Ni3Cu3Sn2 (R-3m) by PBE → unit cell dimension a 4.269 Å, lattice constant c 20.96 Å, density 9.096 g/cm³, mean NN distance 2.558 Å
Ruddlesden-Popper Sr2TiO4 by PBE → total (electronic + ionic) dielectric constant 105.5; vs experimental value: static permittivity 50
Au3Cu3Sn2 (P-6m2), (0001) biaxial strain, ε_∥ = +2%, ε_⊥ = 0 by revPBE+SOC → calculated band gap 0.00 eV
ordered KCl0.75Br0.25 (R-3m), biaxial ε_∥ = +1%, (0001) plane by HSE06 → calculated band gap 5.92 eV
ZnO (F-43m) by PBEsol → m_e* 0.11 m_0; vs experimental value: ZnO (wurtzite, P63mc): electron mass 0.27 m_e
Ni4AuCuSn2 (R-3m) by PBE → calculated band gap 0.00 eV
HgGeSe2, isolated sheet by HSE06 (remark: doubtful: the step to a band edge, which was taken from another method's bands, may not hold here) → CBM depth below vacuum 5.34 eV
TiNbVN3 (Imm2) by SevenNet-l3i5 (machine-learned potential) → average volume per atom 9.8 Å3/atom
HfGeW2O10 (Pmm2), biaxial ε_∥ = -3%, (001) plane by PBEsol → unit cell dimension a 3.622 Å, b-axis length 7.152 Å, lattice constant c 6.481 Å, density 7.702 g/cm³, mean NN distance 1.829 Å, distance from germanium to the closest atom in its first coordination shell 1.767 Å
Mo5RuAl2 (P-4m2), (110) biaxial strain, ε_∥ = +1.6%, ε_⊥ = 0 by PBEsol → strain energy 12.26 meV per atom, ⟨σ_∥⟩ (tension positive) 8.289 GPa
Ta2O5 (Pmm2), uniaxial [010] strain of -0.8% by PBE → calculated band gap 2.03 eV; vs experimental value: unstrained Ta2O5 (phase not stated): band gap 3.9 eV
GaSc3O6 (R-3), at 12 GPa by r²SCAN → lowest q = 0 optical phonon frequency ν_opt (minus sign if imaginary) 191.7 1/cm, orientationally averaged electronic relative permittivity ε_r,∞ 4.211, mean long-wavelength refractive index 2.052, birefringence Δn (n_e − n_o) -0.109
BaSn2O3 (P4/nmm) by rev-vdW-DF2 → density 5.229 g/cm³, mean NN distance 2.293 Å, unit cell dimension a 3.990 Å, lattice constant c 16.86 Å, average Ba-site bond length (4 nearest neighbors) 2.433 Å
ordered Si0.5Ge0.5 (Pmm2) by PBE → unit cell dimension a 3.961 Å, b-axis length 3.964 Å, lattice constant c 11.17 Å, density 3.813 g/cm³, mean NN distance 2.413 Å
In3NSb2 (Immm), at 4.5 GPa by PBE+D3(BJ) → average volume per atom 21.0 Å3/atom
PbHfO3 (Cm) by PBE → formation energy from the elements -2.37 eV per atom
LaScBr4Cl2 (Pm), uniaxial [001] strain of -1.5% by HSEsol (remark: doubtful: the cell may not be fully relaxed) → calculated band gap 3.55 eV
Hf3MoSi4 (Pm) by MACE-MPA-0 (machine-learned potential) → formation energy from the elements -0.65 eV per atom
La3Ta2N3O4 (I-4m2), uniaxial [110] strain of -0.75% by PBEsol → average volume per atom 13.9 Å3/atom
WTeSe, isolated sheet by rev-vdW-DF2 → CBM depth below vacuum 3.56 eV
W6AlSiC4 (P-6m2), uniaxial [1-100] strain of +2% by PBEsol → average volume per atom 12.2 Å3/atom
Zr2CN (C2/m), biaxial ε_∥ = +1.2%, (001) plane by r²SCAN → D(E) averaged from about 0.2 eV below to about 0.2 eV above E_F 0.248 states/eV per atom, strain energy 5.915 meV per atom, ⟨σ_∥⟩ (tension positive) 6.275 GPa
ordered K0.5Na0.5HS (Pm) by MACE-MPA-0+D3(BJ) (machine-learned potential) (remark: doubtful: it relaxed to a cell whose proportions differ from the given one's by over 8%) → formation energy from the elements -0.84 eV per atom
Ba3Ca3InBiO2 (P-4m2) by LAK → average volume per atom 29.4 Å3/atom
ZnSbS (Pnma) by LDA → calculated band gap 0.00 eV
chalcopyrite CdSiAs2 (I-42d), biaxial ε_∥ = +4.5%, (001) plane by PBE → unit cell dimension a 6.248 Å, lattice constant c 10.46 Å, density 4.722 g/cm³, mean NN distance 2.495 Å, distance from arsenic to the closest atom in its first coordination shell 2.414 Å, first-shell As bond distance (max.) 2.738 Å; vs experimental value: unstrained CdSiAs2 (chalcopyrite, I-42d): a = 5.885, c = 10.881 Å (298 K), density 5.12 g/cm³ (298 K, X-ray)
MoSe2, isolated sheet by PBE → hole effective mass (harmonic mean over directions) 0.636 m_0, average in-plane Young's modulus of the sheet 103.7 N/m
NaBiS2 (R-3m), biaxial ε_∥ = +1.6%, (0001) plane by PBE → hole effective mass (harmonic mean over directions) 0.848 m_0, strain energy 3.301 meV per atom, ⟨σ_∥⟩ (tension positive) 1.414 GPa
Cu (Fm-3m), at 4 GPa by r²SCAN+D3(BJ) → average volume per atom 11.1 Å3/atom; vs experimental value: Cu (Fm-3m) at ambient pressure: volume 11.50 Å³/atom (diffraction)
fluorite-type CoSi2 (Fm-3m), uniaxial [111] strain of -3% by PW91 (remark: doubtful) → strain energy 9.604 meV per atom
MnO (R-3m), biaxial ε_∥ = -1%, (0001) plane by rigid-ion Morse (force field) (remark: doubtful) → strain energy 1.770 meV per atom, ⟨σ_∥⟩ (tension positive) -2.633 GPa
Na6SbBi (P-6m2), uniaxial [0001] strain of +1% by PBE0 → calculated minimum vertical band gap 1.170 eV